DFT results

[AM05] Ge2Ni2Sc (#139): frequency of the lowest Γ-point optical mode (negative values denote imaginary frequencies) = 95.99 1/cm
[DFT (PBEsol)] Ag5Ba2BiSSe5 (#8): average volume per atom = 24.6 Å³ per atom
[Stillinger-Weber (force field)] TeZn (#181), +2.25% uniaxial strain along [0001], other dimensions held (remark: doubtful: it relaxed to a cell whose proportions differ from the given one's by over 8%): E_strain = 8.510 meV/atom, uniaxial stress (+ tensile, − compressive) = 4.230 GPa
[r2SCAN meta-GGA] CdCl2I4IrRb (#5): formation energy from the elements = -0.99 eV per atom
[DFT (PBEsol)] Ga3P4Sr2Tl (#8) (remark: doubtful: it relaxed to a cell whose proportions differ from the given one's by over 8%): Γ-point frequency of the computational cell's topmost phonon branch = 322.6 1/cm, formation energy referenced to the R-3m phases of SrGa2P2 and SrTl2P2 = 12.74 meV/atom
[GAM] Ni2Si2Zr (#139): average volume per atom = 13.1 Å³ per atom [measured: volume = 13.61 Å³/atom (diffraction)]
[r²SCAN+rVV10] θ-MnN (#139), +1.5% uniaxial strain along [110]: calculated band gap = 0.00 eV
[r2SCAN meta-GGA] Al2Co3V (#123), -1.2% uniaxial strain along [001]: density of states within about 0.2 eV of the Fermi energy = 0.536 states/eV per atom, near-EF spin polarization = 78.16 %, maximum spin magnetic moment on a single atom = 1.011 μ_B, E_strain = 0.565 meV/atom, uniaxial stress (+ tensile, − compressive) = -1.809 GPa
[HSE06+D3(BJ)] CaI2 (#166): calculated band gap = 4.38 eV [measured: CaI2 (P-3m1): band gap = 6.0 eV]
[PET-OMAD-S (machine-learned potential)] Si5Sn (#44): frequency of the lowest Γ-point optical mode (negative values denote imaginary frequencies) = 81.82 1/cm
[DFT (PBEsol)] Ti2HfNbC4 (P4mm), on the lattice of Ti2TaNbC4: density of states within about 0.2 eV of the Fermi energy = 0.246 states/eV per atom
[SevenNet-0 (machine-learned potential)] NbNi2 (#63), -0.8% biaxial strain in the (001) plane (remark: without LO-TO splitting): maximum zone-center phonon frequency (no LO-TO splitting) = 242 1/cm
[r²SCAN+D3(BJ)] In3Ga5Se5S3 (P3m1), at 4 GPa: a-axis lattice constant = 3.714 Å, length of lattice vector c = 30.62 Å, density = 5.376 g/cm³, average nearest-neighbor distance ⟨dNN⟩ = 2.442 Å, shortest Ga–neighbor distance in the first coordination shell = 2.353 Å, distance from Ga to its farthest first-shell neighbor = 2.562 Å
[optB88-vdW] HfVCSi (Pmn21), on the lattice of HfTiCSi: density of states within about 0.2 eV of the Fermi energy = 0.655 states/eV per atom
[PBEsol+D3(BJ)] BaSrTe2 (#160): formation energy from the elements = -1.80 eV per atom
[DFT (PBEsol)] GaRhRuZr (#216), +3.38% shear strain between [110] and [001]: frequency of the lowest Γ-point optical mode (negative values denote imaginary frequencies) = 169.4 1/cm
[HSE12] Co2Ge2Ni (#160), at 12 GPa: density of states within about 0.2 eV of the Fermi energy = 0.283 states/eV per atom
[PET-OMat-S+D3(BJ) (machine-learned potential)] HgS3Te2Zn4 (#44): average volume per atom = 24.0 Å³ per atom
[MS-PBEl] SnGe5Si2 (R3m) (remark: doubtful: it includes the strain energy of another functional's geometry): formation energy from the elements = 0.07 eV per atom
[r2SCAN meta-GGA] AlCa4Co3O10 (#8): average distance d_avg from Al to the 4 nearest atoms = 1.772 Å, average distance d_avg from Co to the 4 nearest atoms = 1.883 Å
[r2SCAN meta-GGA] Mg3SSe2 (Immm), -2% biaxial strain in the (001) plane: E_strain = 8.022 meV/atom, mean in-plane stress σ∥ (positive = tensile) = -3.355 GPa
[OFR2] Ni2PdPtV2 (#25): density of states within about 0.2 eV of the Fermi energy = 0.826 states/eV per atom
[DFT (PBEsol)] Cu3LaLuSc (#139) (remark: without LO-TO splitting): maximum zone-center phonon frequency (no LO-TO splitting) = 201 1/cm
[rVV10] HfSeTe (P3m1), at 1.5 GPa: average volume per atom = 27.2 Å³ per atom